Simulation summary

[r²SCAN] AlPtRuFe in F-43m: lightness in the CIE L*a*b* color space = 78, CIELAB a* = 2, b* = -5, C* (CIELAB color) = 5
[r²SCAN] HfMn6GaGe5 in P6mm: modulus of rigidity = 97.2 GPa, Young's modulus = 238 GPa, Poisson ratio = 0.22, calculated density = 8.51 g/cc, bulk modulus = 144 GPa, universal anisotropy factor A_U = 0.10
[HSE06] SnHo3Na3S8 in R-3m (remark: 4f levels left out): theoretical E_g (direct) = 1.70 eV, theoretical band gap with SOC = 1.64 eV, theoretical min. direct gap (incl. SOC) = 1.64 eV
[r²SCAN] Sn6Fe4Ca in I-42m: modulus of rigidity = 37.1 GPa, Young's modulus = 93.3 GPa, Poisson ratio = 0.26, calculated density = 7.21 g/cc, bulk modulus = 64.2 GPa, universal anisotropy factor A_U = 0.43
[r²SCAN] LaNiRh4Sn2 in R-3m: ħω_p = 2.77 eV, r.m.s. Fermi speed = 2.82 ×10⁵ m/s, interconnect figure of merit ρλ = 19.8 ×10⁻¹⁶ Ω m², plasma frequency along the direction where it is lowest = 1.39 eV, largest principal plasma frequency = 3.25 eV, ρ × λ (best axis) = 14.7 ×10⁻¹⁶ Ω m²
[r²SCAN] InZn11Au in C2/m: In-site V_zz = -9.28 ×10²¹ V/m², indium electric field gradient (EFG) asymmetry parameter = 0.01, In NQCC (absolute value) = 173 MHz, frequency of the uppermost In NQR line = 28.9 MHz
[r²SCAN+rVV10] H3OAsF6 in P-1: m_h at 19° to [100] = 6.8 m_0, m*_h (∥ [1−1−1]) = 18 m_0, hole mass m_h at 13 degrees from [01−1] = 47 m_0
[r²SCAN] In2Pd6H in Fm-3m: mean atoms-in-molecules (AIM) charge on Pd = -0.27 e, mean atoms-in-molecules (AIM) charge on In = 0.85 e, mean atoms-in-molecules (AIM) charge on H = -0.09 e
[r²SCAN+rVV10] NpYCl6 in C2: energy above the convex hull = 88 meV atom⁻¹, E_coh per atom = 4.67 eV per atom, calculated density = 3.58 g/cc, formation energy E_f calculated with spin–orbit coupling (SOC) = -2.498 eV per atom
[r²SCAN+U] USr2NaF8 in I4/mmm: mean atoms-in-molecules (AIM) charge on Na = 0.92 e, mean atoms-in-molecules (AIM) charge on Sr = 1.72 e, mean atoms-in-molecules (AIM) charge on U = 2.38 e, mean atoms-in-molecules (AIM) charge on F = -0.84 e
[r²SCAN+rVV10 shifted to the HSE06 gap] GaInCu2Te2Se2 in C2: refractive index n (λ → ∞) = 3.11, optical dielectric constant = 9.70, refractive index n (λ = 589 nm) = 3.64, long-wavelength birefringence = 0.066, refractive-index anisotropy at 589 nm = 0.056, E_onset (direct absorption, α = 1/μm) = 1.03 eV
[r²SCAN] RuCoLaSi2 in I-4m2: optical absorption per unit volume of a small spherical particle in water between 400 and 700 nm = 16 μm²/μm³, optical absorption per unit volume of a small spherical particle in water between 700 and 1350 nm = 7.4 μm²/μm³
[r²SCAN] Al2ZnAu2La in P-3m1: DOS at the Fermi level = 0.51 per eV per atom
[r²SCAN+rVV10] GdLiK2Cl6 in Fm-3m: magnetisation μ_0M = 0.30 T
[HSE06] SrBa5O6 in C2/m: theoretical VBM–CBM gap = 3.48 eV
[r²SCAN] La2AuSn3 in Fmmm: nearest-neighbour bond length d(Au–Sn) = 2.64 Å, nearest-neighbour bond length d(La–Sn) = 3.48 Å
[r²SCAN+U+rVV10] MnPuCl6 in C2/m: total magnetic moment per atom = 0.00 μB/atom
[r²SCAN] Ga5RhTi6 in Immm: modulus of rigidity = 65.1 GPa, Young's modulus = 168 GPa, Poisson ratio = 0.29, calculated density = 6.65 g/cc, bulk modulus = 132 GPa, universal anisotropy factor A_U = 0.96
[r²SCAN+rVV10] Np3PaRb3S8 in R-3m: conduction-band effective mass parallel to the ab plane = 0.54 m_0, c-axis electron effective mass = 0.88 m_0
[r²SCAN] Hg4K3 in Immm: closest Hg–Hg contact distance = 2.95 Å, nearest-neighbour bond length d(K–Hg) = 3.53 Å
[r²SCAN] Pd2Hg5 in P4/mbm: cell volume per atom = 20.3 Å3/atom [measured: volume 19.39 Å³/atom (diffraction)]
[r²SCAN+rVV10] RhCaSr2 in Cmcm: resistivity–mean free path product along the worst axis = 32.1 ×10⁻¹⁶ Ω m²
[r²SCAN] Mn2P in P4/nmm: total magnetic moment per atom = 0.00 μB/atom
[r²SCAN+U] Mn3V(PO4)4 in Pm: calculated density = 3.57 g/cc
[r²SCAN] La3Mg7Pd4 in C2/m: average Bader volume of La = 25.2 Å3, average Bader volume of Mg = 10.7 Å3, average Bader volume of Pd = 41.9 Å3
[r²SCAN+rVV10] AuPd2F11 in Ibam: mean atoms-in-molecules (AIM) charge on Pd = 1.90 e, mean atoms-in-molecules (AIM) charge on Au = 1.58 e, mean atoms-in-molecules (AIM) charge on F = -0.49 e
[r²SCAN] MgOHF in Pnma: electron m* (∥ b) = 0.49 m_0, effective electron mass in the a direction = 0.49 m_0, c-axis electron effective mass = 0.50 m_0
[HSE06] Fe2AlO5B in Pbam: theoretical VBM–CBM gap = 2.78 eV
[r²SCAN+U] Mn2AsO6 in P42/mnm: cell volume per atom = 9.7 Å3/atom
[r²SCAN] Ga3Mg9Sr in C2/m: ħω_p = 5.02 eV, r.m.s. Fermi speed = 7.67 ×10⁵ m/s, interconnect figure of merit ρλ = 16.3 ×10⁻¹⁶ Ω m², plasma frequency along the direction where it is lowest = 4.26 eV, largest principal plasma frequency = 6.16 eV, ρ × λ (best axis) = 12.3 ×10⁻¹⁶ Ω m²
[r²SCAN] ScZrCoIr in F-43m: optical absorption per unit volume of a small spherical particle in water between 400 and 700 nm = 11 μm²/μm³, optical absorption per unit volume of a small spherical particle in water between 700 and 1350 nm = 6.4 μm²/μm³
[r²SCAN+rVV10] C7NBrF4 in Pna2_1: theoretical E_g (direct) = 3.44 eV